First-principles data

[HSE06+D3(BJ)] Pt1 Se4 Sn1 Te4 Zr2 in Cm: mean atomic volume = 25.5 Å^3/atom
[OFR2] Ir1 Mg1 Ru1 Ti1 in F-43m: electronic DOS in a window of about ±0.2 eV centered on the Fermi energy = 0.683 states/eV per atom, average Fermi velocity = 4.515 10⁵ m/s
[HSE06] rock-salt CdS in Fm-3m: calculated electronic band gap = 1.21 eV; vs observed: CdS (hexagonal): band gap 2.5 eV (direct, bulk)
[r2SCAN+D4] SrCaBi4O8 in Cm, +2.4% biaxial strain in the (100) plane: mean atomic volume = 18.3 Å^3/atom
[N12] Ni3Sn-type Ni3In, (11-20)-plane biaxial strain: +4.5%: net magnetic moment μ = 0.06 μB per atom
[LDA] Mo2 Pt1 S8 W1 in P-6m2: electronic DOS in a window of about ±0.4 eV centered on the Fermi energy = 0.258 states/eV per atom
[mBEEF] Na3Ca3P2Sb in P-62m: direction-averaged hole mass mh (harmonic mean) = 0.473 mₑ
[SevenNet-0 (machine-learned potential)] Zr3NbN4 in Pmm2: E_form = -1.52 eV atom⁻¹
[GGA-PBEsol] Al1 Au2 Cu1 in P4/mmm: mean atomic volume = 15.0 Å^3/atom
[GGA-PBEsol] B2 LiHg: cell parameter a = 3.263 Å, ρ = 9.921 g/cm^3, mean nearest-neighbour distance = 2.826 Å; vs observed: a = 3.294 Å (CsCl type (B2))
[GGA-PBEsol] Ge5Si2C in Cmm2, at 16 GPa: lowest zone-center optical phonon frequency (negative if imaginary) = 52.29 cm^-1
[GGA-PBEsol] Ge1 Pt1 Si1 Ti1 in Pmn2_1: resistivity ρ at 300 K = 51.2 micro-ohm cm
[TPSS] Ge2 Hf1 Ti1 in R-3m: E_form = -0.56 eV atom⁻¹
[GGA-PBEsol] Si2 Ta2 Zr1 in P4/mbm: resistivity ρ at 300 K = 24.3 micro-ohm cm
[GGA-PBEsol] Cd1 Mg4 O6 Zn1 in P-3m1, ε_[0001] = -1.6%, uniaxial (remark: doubtful: the k-mesh, or the interpolation on it, may be too coarse): phonon thermal conductivity along the c-axis at room temperature = 6.441 W/(m K)
[r2SCAN+rVV10] 1T-HfSe2 in P-3m1, +1% uniaxial strain along [0001]: calculated electronic band gap = 0.81 eV; vs observed: unstrained HfSe2 (1T octahedral layered, P-3m1): band gap 1.13 eV
[r²SCAN] rhombohedral perovskite LaCoO3: mean atomic volume = 11.0 Å^3/atom; vs observed: LaCoO3 (Pm-3m): volume 11.15 Å³/atom (diffraction)
[HSE06] Ba2 Bi1 O6 Ta1 in R-3, (10-10)-plane biaxial strain: -2% (remark: doubtful: the cells may differ in a second way, such as a distortion that only some of them made, so their differences needn't come from the stated change): calculated smallest valence-to-conduction band gap at the same k-point = 3.328 eV; vs observed: Ba2 Bi1 O6 Ta1 (R-3): band gap 3.2 eV (film, 40 nm, optical absorption)
[r²SCAN] Ba1 Cl1 O2 Y1 in P4mm: ρ = 4.227 g/cm^3, mean nearest-neighbour distance = 2.392 Å, cell parameter a = 4.240 Å, lattice constant c = 6.419 Å, mean distance between the yttrium site and the 4 closest atoms = 2.219 Å
[r2SCAN+SOC] Ca3 Zn1 in Pm-3m (remark: doubtful): average Fermi velocity = 2.974 10⁵ m/s
[HSE06] Cs2Ag2SeTe in P4mm, on the lattice of Cs2Na2SeTe: calculated smallest valence-to-conduction band gap at the same k-point = 1.637 eV
[Hartree-Fock] F6 Ir1 Rb1 in R-3m: mean atomic volume = 18.6 Å^3/atom
[r²SCAN] As1 K1 Sr1 in F-43m: calculated electronic band gap = 1.45 eV
[GGA-PBEsol] Br1 Fr1 I2 Rb2 in Cm: mean atomic volume = 48.7 Å^3/atom